How well do first-principles methods describe Y5Co5Ga (Cmcm)?

Volume
- calculated, r2SCAN+rVV10: 19.56 Å³/atom
- calculated, DFT (PBE): 19.22 Å³/atom
- calculated, DFT (r2SCAN): 19.82 Å³/atom
- measured: 19.80 Å³/atom (diffraction)